Formula & Symmetry & observed & Method & Result \\
\hline
CuCo$_2$(PO$_4$)$_2$ & No. 2 & - & r²SCAN+U & calculated smallest direct band-gap energy E$_g$,dir 1.65 eV \\
SrAg2Se2 & P-3m1 & - & hybrid DFT (HSE06) & calculated smallest direct band-gap energy E$_g$,dir 1.50 eV \\
Li$_{11}$ZrAs$_5$ & No. 8 & - & hybrid DFT (HSE06) & calculated smallest direct band-gap energy E$_g$,dir 1.60 eV; calculated band gap with SOC 1.29 eV \\
Zr$_6$CI$_{12}$ & No. 148 & - & hybrid DFT (HSE06) & calculated smallest direct band-gap energy E$_g$,dir 0.74 eV \\
ordered AgCd$_{0.5}$Zn$_{1.5}$GaS$_4$ & No. 1 & - & hybrid DFT (HSE06) & calculated smallest direct band-gap energy E$_g$,dir 2.71 eV \\
BiGaTeO$_6$ & No. 149 & band gap = 3.49 eV (298 K, UV-vis diffuse reflectance) & DFT (r2SCAN) & calculated smallest direct band-gap energy E$_g$,dir 3.01 eV \\
LiCu$_5$I$_6$ & No. 5 & - & hybrid DFT (HSE06) & calculated smallest direct band-gap energy E$_g$,dir 3.01 eV; calculated band gap with SOC 2.78 eV \\
Zr$_3$GeO$_8$ & No. 121 & - & hybrid DFT (HSE06) & calculated smallest direct band-gap energy E$_g$,dir 5.95 eV \\
CuZnW$_2$O$_8$ & No. 1 & - & hybrid DFT (HSE06) & calculated smallest direct band-gap energy E$_g$,dir 3.71 eV; calculated band gap with SOC 3.58 eV \\
ScSbTe & Pnma & - & hybrid DFT (HSE06) & calculated smallest direct band-gap energy E$_g$,dir 0.79 eV \\
Mg$_3$MnTe$_4$ & No. 164 & - & hybrid DFT (HSE06) & calculated smallest direct band-gap energy E$_g$,dir 1.74 eV \\
Bi3TaO8 & Pc & - & hybrid DFT (HSE06) & calculated smallest direct band-gap energy E$_g$,dir 2.72 eV; calculated band gap with SOC 2.36 eV \\